Simulation summary

Crystal; Symmetry; Case; experiment; Functional; Remark; Result
HgPo; P3121; -; -; HSE06 hybrid DFT; -; calculated band-gap energy 0.56 eV
copper germanide; Pm-3m, no. 221; -; -; WC; -; mean density of states in a window of roughly ±0.4 eV centred on EF 0.334 states/eV per atom
Ti7Al6; R-3m; neutral Al vacancy, 52-atom cell; -; r²SCAN+D3(BJ)-ATM; -; mean density of states in a window of roughly ±0.4 eV centred on EF 0.791 states/eV per atom
CrAsTe; P213; (001) surface, 12.5 Å film; -; r2SCAN meta-GGA; -; maximum local spin moment 3.296 μ_B
Mg2CdZnO4; Pm; Ag substituting for Cd (site 1 of 2), 1 in 4; -; DD-PBE0; -; "calculated energy of the lowest unoccupied state relative to the highest occupied state 1.802 eV; total spin moment per cell 1 μ_B; maximum local spin moment 0.396 μ_B"
YScIrNi; F-43m; neutral Ir-on-Y antisite, 32-atom cell, from the pure elements; -; r²SCAN+rVV10; -; formation energy E_f 1.97 eV
PdZnF6; R-3; (11-20) surface, 5.0 Å film; -; HISS; -; electron affinity χ 6.80 eV
ZrNbN2; P6_3mc, no. 186; neutral H at an interstitial site (H(i)), 32-atom cell, from the pure elements; -; r2SCAN meta-GGA; doubtful; formation energy E_f 1.09 eV
CdHgZnTe3; P3m1; neutral Te vacancy (site 1 of 6), 36-atom cell; -; HISS; -; "calculated maximum gap around the Fermi energy 0.919 eV; calculated energy of the lowest unoccupied state relative to the highest occupied state 0.919 eV"
FrLuSe2; R-3m, no. 166; (11-20) surface plane, 8.2 Å film; -; DFT (PBEsol); -; electron affinity χ 2.28 eV
Y3CuAl3; P-1; Si substituting for Al (next to 2 Al), 1 in 12; -; r2SCAN meta-GGA; -; "a-axis lattice constant 4.398 Å; b 5.794 Å; c-axis lattice parameter 13.55 Å; ⟨dNN⟩ (dopant site, 2-fold coordination) 2.565 Å; atomic volume change ΔΩ/Ω0 -1.299 %"
Pt2Ni2Cu2Al9; P-3m1, no. 164; neutral missing Al atom (VAl) (next to 6 Al, 4 Cu and 1 Pt), 45-atom cell, from the pure elements; -; r²SCAN+rVV10; -; formation energy E_f 1.71 eV
GaAl5P6; R3; Ni substituting for Al (site 2 of 3), 1 in 20; -; r2SCAN meta-GGA; -; "a-axis lattice constant 6.675 Å; c-axis lattice parameter 19.02 Å; ⟨dNN⟩ (dopant site, 4-fold coordination) 2.278 Å; atomic volume change ΔΩ/Ω0 -0.637 %"
Cs3RbCd2Pb2; Pm; In substituting for Pb (site 2 of 2), 1 in 8; -; r2SCAN meta-GGA; -; substitution energy 0.69 eV
Sc5ZrP6; C2/m, no. 12; neutral Zr-on-Sc antisite defect (ZrSc) (site 2 of 3), 36-atom cell, from the pure elements; -; PET-OMat-S (machine-learned potential); -; formation energy E_f 0.17 eV
Ta2Mn3Si; P63/mmc; (10-10) surface, 12.5 Å film; -; HSE06 hybrid DFT; doubtful: the cells may be in different spin or electronic states, so their differences needn't come from the stated change; net magnetization 1.10 μ_B/atom
NaNiO2; P21/c; -; NaNiO2 (monoclinic Jahn-Teller distorted layered structure, C2/m): ordered moment 1 μB (powder, for Ni, neutron diffraction); HISS; -; maximum local spin moment 0.917 μ_B
magnesium telluride; R-3m, no. 166; free-standing 2D crystal, 4 layers; -; PBEsol+D3(BJ); -; electron affinity χ 3.44 eV
IrAu2Zn5; I4/mmm, no. 139; (100) surface plane, 8.0 Å film; -; DFT (PBEsol); -; mean density of states in a window of roughly ±0.2 eV centred on EF 0.274 states/eV per atom
W2S3Se; P3m1; Ta substituting for W (next to 3 S and 3 Se), 12.5% Ta; -; GFN1-xTB (tight binding); -; "calculated maximum gap around the Fermi energy 1.574 eV; calculated energy of the lowest unoccupied state relative to the highest occupied state 0.000 eV"
Cr3Si-type Nb3Pt; -; substitutional Zn on the Nb site (ZnNb), 1 in 24; -; HSE06 hybrid DFT; -; substitution energy 0.18 eV
HgZn4STe4; Imm2; (100) surface, 8.5 Å film; -; SOGGA; -; calculated band-gap energy 1.54 eV
PbSnSSe; P2_1/m, no. 11; substitutional Te on the Se site (TeSe), 1 in 8; -; r2SCAN meta-GGA; doubtful: the cells may differ in a second way, such as a distortion that only some of them made, so their differences needn't come from the stated change; "a-axis lattice constant 7.534 Å; b 4.251 Å; c-axis lattice parameter 7.515 Å; ⟨dNN⟩ (dopant site, 6-fold coordination) 3.182 Å; atomic volume change ΔΩ/Ω0 2.577 %"
Mn2CoNi9; P4/mmm, no. 123; substitutional Fe on the Mn site (FeMn), 1 in 8; -; r2SCAN meta-GGA; -; "mean density of states in a window of roughly ±0.4 eV centred on EF 0.712 states/eV per atom; spin polarization around the Fermi energy -57.55 %; total spin moment per cell 62.25 μ_B; maximum local spin moment 3.666 μ_B"